When Li2CeAgBi2 (P-3m1) is calculated with HSE06, the calculated electronic band gap is 0.37 eV.

We ran HSE06 on coccinite (mercuric iodide) and found that its calculated electronic band gap is 2.05 eV. Measurements on HgI2 (P42/nmc) find a band gap of 2.13 eV (300 K).

We ran HSE06 on MgNb2O6 (magnesium niobate) (P2_1/c) and found that its calculated electronic band gap is 4.50 eV. In the lab, MgNb2O6 (Pbcn) shows an optical gap of 4.2 eV (single crystal, 15 K, optical absorption edge).

When lithium cobalt palladium oxide (LiCoPdO4) (Imma) is calculated with HSE06, the calculated electronic band gap is 2.79 eV.

When zinc indium sulfide (Zn5In2S8) (I-4m2) is calculated with GW (G0W0 from r2SCAN), the calculated electronic band gap is 2.96 eV. Measurements on Zn5In2S8 (P3m1) find a band gap of 2.88 eV (powder, diffuse reflectance).

We ran r2SCAN on scandium zinc germanide (Sc2ZnGe2) (P4/mbm) and found that its calculated electronic band gap is 0.00 eV.

We ran HSE06 on Rb2Ra2O3 (C2/m) and found that its calculated electronic band gap is 1.67 eV.

We ran HSE06 on MgPtAu2 intermetallic (P4/mmm) and found that its calculated electronic band gap is 0.00 eV.

We ran HSE06 on potassium barium oxide (KBa2O) (Cmme) and found that its calculated electronic band gap is 0.00 eV.

We ran HSE06 on Na2HgSnCl6 (R3) and found that its calculated electronic band gap is 2.58 eV.

We ran HSE06 on potassium thallium technetium chloride (KTlTcCl6) (P-31c) and found that its calculated electronic band gap is 2.82 eV.

When lithium osmium oxide (Li4OsO5) (I4/m) is calculated with HSE06, the calculated electronic band gap is 1.69 eV.

When C4H4Cl4O3 (P2_1/c) is calculated with HSE06, the calculated electronic band gap is 6.39 eV.

When C22H32Cl2Cu2N6O10 (P-1) is calculated with HSE06, the calculated electronic band gap is 3.21 eV.

When strontium phosphide (SrP15) (P-1) is calculated with HSE06, the calculated electronic band gap is 0.00 eV.

We ran HSE06 on CaGe(PO4)2 (C2/m) and found that its calculated electronic band gap is 6.27 eV.

We ran HSE06 on Pr4Se3O10F6 (C2/c) (remark: 4f levels left out) and found that its calculated electronic band gap is 5.87 eV.

We ran r2SCAN on Eu5Cr2O12 (C2/m) and found that its calculated electronic band gap is 0.00 eV.

When LaInIrO6 (P-31c) is calculated with HSE06, the calculated electronic band gap is 1.85 eV.

When CeTe2 (Immm) is calculated with HSE06, the calculated electronic band gap is 0.00 eV.

When ReTc2Se4 (P1) is calculated with r2SCAN, the calculated electronic band gap is 0.00 eV.

We ran HSE06 on RhF4 (rhodium tetrafluoride) (Fdd2) and found that its calculated electronic band gap is 1.88 eV.

We ran HSE06 on strontium aluminum oxide (Sr3Al4O9) (P-1) and found that its calculated electronic band gap is 5.56 eV.

We ran r2SCAN+U+rVV10 on calcium iron chloride (CaFe2Cl8) (C2/c) and found that its calculated electronic band gap is 2.71 eV.